Simulation summary

At the HSE06@PBE level, Mg2ZnCl6 [C2/m] (+2% biaxial strain in the (100) plane) shows a calculated VBM–CBM gap of 6.03 eV.
According to DFT-PBEsol, CaZrMn2Co2 [Imm2] (-1% biaxial strain in the (001) plane) has a cell volume per atom of 14.2 Å³/atom.
At the PET-OMAD-S (machine-learned potential) level, alpha-lead fluoride (+3.6% biaxial strain in the (001) plane) shows a ΔE vs. the undeformed cell of 8.997 meV atom⁻¹ and a mean in-plane stress (negative in compression) of 2.381 GPa.
At the Tersoff (force field) level, ordered Ge0.4Si0.6 [C2/m] shows a lowest Γ-point phonon frequency excluding acoustic modes (imaginary reported as negative) of 102.2 cm⁻¹.
According to DFT (LDA), PbGe7 [Pmm2] (remark: without LO-TO splitting) has a highest Γ-point phonon frequency of 281 cm⁻¹.
According to DFT-PBE, Pt2Cu3Al5 [P4/mmm] (remark: without LO-TO splitting) has a highest Γ-point phonon frequency of 352 cm⁻¹.
According to DFT-PBEsol, PbSnSSe [R3m] has a cell volume per atom of 26.0 Å³/atom.
At the DFT-PBEsol level, ordered Hf0.5Ti0.5O2 [P4/nbm] (-2.4% biaxial strain in the (001) plane) shows an out-of-plane strain normal to (001) of 1.375 %.
At the DFT-PBE level, ordered In0.5Al1.5O3 [R3] (+1.5% biaxial strain in the (10-10) plane) shows a me* of 0.34 m_e.
According to GFN1-xTB (tight binding), anatase titanium dioxide [I41/amd] (started as C2/c) has a cell volume per atom of 10.2 Å³/atom. In experiments on TiO2 (I41/amd), the volume is 11.36 Å³/atom (diffraction).
At the PBE+D3(BJ) level, ordered Sn0.5Ge0.5F4 [C2/m] shows a mh* (harmonic average over directions) of 3.284 m_e, a GH of 33.28 GPa, an E_VRH of 77.16 GPa and a Poisson's ratio νH in the Hill approximation of 0.159.
According to PET-MAD-S 1.6 (machine-learned potential), Na3V6N11 [P4bm] (+3.6% biaxial strain in the (100) plane) has a ΔE vs. the undeformed cell of 10.89 meV atom⁻¹ and a mean in-plane stress (negative in compression) of 3.473 GPa.
According to MS2, ordered Sc0.5Ga0.5N [P3m1] has a cell volume per atom of 13.1 Å³/atom.
According to HSE06@PBE, Mg5ZnO6 [P2/m] (-3.6% uniaxial strain along [001]) has a calculated lowest direct bandgap of 5.467 eV.
At the PBE+D3(BJ) level, AlVAs2I2 [Amm2] (+3% uniaxial strain along [100], other dimensions held) shows a calculated VBM–CBM gap of 0.00 eV.
According to MACE-MPA-0 (machine-learned potential), ordered Ba0.5Sr0.5NbO3 [P4/mmm] has a lowest Γ-point phonon frequency excluding acoustic modes (imaginary reported as negative) of 46.94 cm⁻¹.